Calculated properties

[r2SCAN+rVV10] monoclinic NaMgPO4 (P2_1, #4): volume = 13 Å³/atom; vs measured: NaMgPO4 (P212121): volume 10.93 Å³/atom (293 K, diffraction)
[r2SCAN+rVV10] rhombohedral TlLu(SO4)2 (R-3, #148): volume = 14 Å³/atom
[r2SCAN] cubic MnFe2As (Fm-3m, #225): volume = 12 Å³/atom
[r2SCAN+rVV10] monoclinic CsRbLi6S4 (Cm, #8): volume = 21 Å³/atom
[HSE06] orthorhombic Li2GeTe3 (Cmc2_1, #36): volume = 31 Å³/atom
[r2SCAN+D4] trigonal CeHg3Se2F6 (P-3m1, #164): volume = 22 Å³/atom
[optB86b-vdW] trigonal PdPtHfS6 (P3m1, #156): volume = 20 Å³/atom
[r2SCAN] rhombohedral Sc2RhZn3 (R-3m, #166): volume = 16 Å³/atom
[r2SCAN+rVV10] BaSbS2F (Pc): volume = 26 Å³/atom
[r2SCAN+rVV10] Rb2SeCl6 (Fm-3m): volume = 27 Å³/atom; vs measured: volume 27.59 Å³/atom (diffraction)
[rev-vdW-DF2] monoclinic SnICl (P2_1/m, #11): volume = 32 Å³/atom
[r2SCAN+D4] monoclinic AuSbTe (C2/c, #15): volume = 27 Å³/atom
[r2SCAN+rVV10] RbTl2BO3 (P213): volume = 19 Å³/atom
[r2SCAN] monoclinic CaMoO3F2 (Cc, #9): volume = 14 Å³/atom
[r2SCAN] orthorhombic Cs2NaAuO2 (Ibam, #72): volume = 23 Å³/atom
[r2SCAN+rVV10] orthorhombic TaO2I (Cmcm, #63): volume = 21 Å³/atom